Computed values

Within DFT-PBEsol, MgLaBN in P4/nmm is found to have a cell volume per atom of 15.4 Å^3/atom.
Within DFT-PBEsol, intermetallic IrAl3 in P63/mmc (biaxially strained by -3% in the (0001) plane) is found to have a cell volume per atom of 14.5 Å^3/atom.
rock-salt LiCl in Fm-3m was studied in DFT-PBE, where its cell volume per atom equals 17.1 Å^3/atom. As measured, it has a volume of 17.00 Å³/atom (diffraction).
Within DFT-PBE, ZnSe (zinc selenide) (biaxially strained by +1% in the (111) plane) is found to have a cell volume per atom of 24.0 Å^3/atom. As measured, unstrained ZnSe (F-43m) has a volume of 22.76 Å³/atom (diffraction).
Within GFN1-xTB (tight binding), graphite (C) in P63/mmc (biaxially strained by +0.5% in the (0001) plane) is found to have a cell volume per atom of 8.6 Å^3/atom. Experimentally, unstrained C (P63/mmc) has a volume of 8.82 Å³/atom (diffraction).
Within DFT-PBEsol, Rh2LaB2C in I4/mmm is found to have a cell volume per atom of 12.7 Å^3/atom.
Within DFT-PBEsol, AlBNAs in R3m (at 6 GPa) is found to have a cell volume per atom of 12.0 Å^3/atom.
Ge3Si in P-4m2 was studied in AM05, where its cell volume per atom equals 22.3 Å^3/atom.
WVC2 (tungsten vanadium carbide) in P-6m2 was studied in DFT-r2SCAN, where its cell volume per atom equals 11.3 Å^3/atom.
rock-salt SrS in Fm-3m (at 2 GPa) was studied in CHGNet 0.3.0 (machine-learned potential), where its cell volume per atom equals 26.7 Å^3/atom. When SrS (Fm-3m) at ambient pressure is measured, the volume is 27.14 Å³/atom (diffraction).
Within LAK, B2 RuV in Pm-3m is found to have a cell volume per atom of 13.8 Å^3/atom. As measured, it has a volume of 13.50 Å³/atom (diffraction).
Within rigid-ion Morse (force field), argutite (GeO2) (biaxially strained by +1% in the (001) plane) is found to have a cell volume per atom of 9.5 Å^3/atom. When unstrained GeO2 (P42/mnm) is measured, the volume is 9.22 Å³/atom (diffraction).
Within PBEsol+D3(BJ), hcp Rb in P63/mmc is found to have a cell volume per atom of 79.4 Å^3/atom. As measured, Rb (Im-3m) has a volume of 88.37 Å³/atom (77 K, diffraction).
MoIr3 in P63/mmc was studied in CHGNet 0.3.0 (machine-learned potential), where its cell volume per atom equals 14.7 Å^3/atom. As measured, MoIr3 (P63/mmc) has a volume of 14.29 Å³/atom (diffraction).
cubic NbC (biaxially strained by -0.8% in the (111) plane) was studied in PET-OMat-S (machine-learned potential), where its cell volume per atom equals 11.3 Å^3/atom. In experiments on unstrained NbC (Fm-3m), the volume is 11.16 Å³/atom (diffraction).
Within PET-OMat-S (machine-learned potential), rhombohedral AlLaO3 in R-3c (biaxially strained by -0.5% in the (0001) plane) is found to have a cell volume per atom of 11.1 Å^3/atom. Experimentally, unstrained AlLaO3 (R-3c) has a volume of 11.05 Å³/atom (diffraction).